First-principles data

PBEsol run on Sr2ScBiO6 (C2/c, No. 15) finished: CBM effective mass = 0.54 mₑ
PBEsol run on Fe5Co2Pt2Ni (P4/mmm), +2% uniaxial strain along [110], other dimensions held finished: mean nearest-neighbor separation = 2.483 angstrom, shortest Ni nearest-neighbour distance = 2.489 angstrom, first-shell Ni bond distance (max.) = 2.690 angstrom
PBE run on CaMnFeP2 (I-4m2, No. 119) finished: mean density of states in a window of roughly ±0.2 eV centred on E_F = 0.847 states/eV per atom
PBEsol run on Pd (Fm-3m, No. 225) (remark: doubtful) finished: Voigt-Reuss-Hill Poisson ratio ν_VRH = 0.379, speed of sound (longitudinal, polycrystalline) = 4.785 km/s; vs measured: Poisson's ratio 0.39 (polycrystal, 295 K), longitudinal speed of sound 4.68 km/s
PBEsol run on W2TiReS8 (P3m1, No. 156) (remark: doubtful) finished: mean density of states in a window of roughly ±0.4 eV centred on E_F = 0.302 states/eV per atom, spin polarization ratio near the Fermi energy = 11.43 %
LDA run on ZrZn3 (Pm-3m) finished: elastic constant C44 = 82.52 GPa, Voigt-Reuss-Hill Poisson ratio ν_VRH = 0.301, speed of sound (longitudinal, polycrystalline) = 5.040 km/s, transverse acoustic velocity v_T in polycrystalline form = 2.688 km/s, Debye temperature Θ_D from the average sound velocity = 358.2 K
RPBE run on RbSe4I (F-43m, No. 216) finished: mean density of states in a window of roughly ±0.2 eV centred on E_F = 1.997 states/eV per atom
r²SCAN run on Zn3S2Se (Cm, No. 8), -1.6% uniaxial strain along [100] finished: CBM effective mass = 0.18 mₑ
PBEsol run on Ta2O5 (Cmmm, No. 65) finished: softest optical mode frequency at q = 0 (negative if unstable) = 10.12 cm-1
WC run on ordered W0.5Mo0.5N (P3m1, No. 156) finished: mean density of states in a window of roughly ±0.2 eV centred on E_F = 0.644 states/eV per atom
PET-OMat-S (machine-learned potential) run on Sr2TiTaO6 (P4/mmm), +1.5% shear strain between [110] and [001] finished: ΔE vs. the undeformed cell = 0.710 meV/atom, stress in shear = 1.155 GPa
PET-OMat-S (machine-learned potential) run on TaWSi2C4 (P3m1, No. 156), -0.8% biaxial strain in the (0001) plane finished: volume per atom = 11.9 Å3/atom